| compound | space group | system | lab value | method | result |
|---|---|---|---|---|---|
| Mn2Fe8C | Cmmm | - | - | r²SCAN | net magnetic moment μ 2.41 μB/atom |
| CeRhGe2 | Cmcm | - | - | r²SCAN | E<sub>form</sub> -0.88 eV/atom |
| hexagonal Co<sub>6</sub>ScLuB<sub>4</sub> | P6/mmm, no. 191 | no spin | - | r²SCAN | theoretical VBM–CBM gap 0.00 eV |
| MnCr2O5 | C2/c | - | - | r²SCAN | mass per unit volume 5.12 g/cc; decomposition energy ΔE<sub>d</sub> (compound minus competing phases) 30 meV per atom; crystal binding energy relative to isolated atoms 5.30 eV/atom |
| monoclinic ULuSr<sub>2</sub>O<sub>6</sub> | P2<sub>1</sub>/c, no. 14 | - | - | r2SCAN+U | theoretical VBM–CBM gap 2.74 eV |
| rhombohedral Pt<sub>3</sub>Ca<sub>2</sub>O<sub>8</sub> | R-3m, no. 166 | - | volume 13.13 Å³/atom (diffraction) | GGA-PBE | V/N 14.3 Å³ per atom |
| orthorhombic Ti<sub>2</sub>LiN<sub>3</sub> | Cmcm, no. 63 | - | - | GGA-PBE | net magnetic moment μ 0.00 μB/atom |
| monoclinic ThOF<sub>2</sub> (thorium oxide difluoride) | P2<sub>1</sub>/m, no. 11 | gap: HSE06 | - | the Bethe-Salpeter equation (on r2SCAN's bands, from HSE06's gap) | first optically allowed excitonic transition energy (using the HSE06 bandgap) 5.51 eV |
| trigonal MgPb<sub>2</sub>F<sub>6</sub> | P-3, no. 147 | - | - | r2SCAN+rVV10 | V/N 13.2 Å³ per atom |
| half-Heusler SnAuSc | F-43m, no. 216 | - | - | r²SCAN | shear modulus μ 51.1 GPa; Young modulus 131 GPa |
| cubic NaTaO<sub>3</sub> (sodium metatantalate) | Im-3, no. 204 | - | NaTaO3 (orthorhombic perovskite, Pnma): band gap 4.0 eV | r²SCAN | theoretical minimum direct band gap 3.17 eV |
| CsTaCl6 | P42/mcm | - | - | r²SCAN | theoretical VBM–CBM gap 3.17 eV |
| tetragonal Ta<sub>2</sub>Eu<sub>3</sub>O<sub>3</sub>N<sub>4</sub> | I4/mmm, no. 139 | - | - | GGA-PBE | K<sub>0</sub> 164 GPa |
| triclinic Sr<sub>2</sub>C<sub>4</sub>O<sub>4</sub>N<sub>4</sub> | P1, no. 1 | - | - | r2SCAN+rVV10 | E<sub>form</sub> -1.36 eV/atom |
| D022 Pd<sub>3</sub>V | I4/mmm, no. 139 | - | - | r²SCAN | net magnetic moment μ 0.00 μB/atom |
| tetragonal AgCs<sub>2</sub>TeBr<sub>6</sub> | I4/mmm, no. 139 | - | - | r2SCAN+rVV10 | V/N 35.3 Å³ per atom |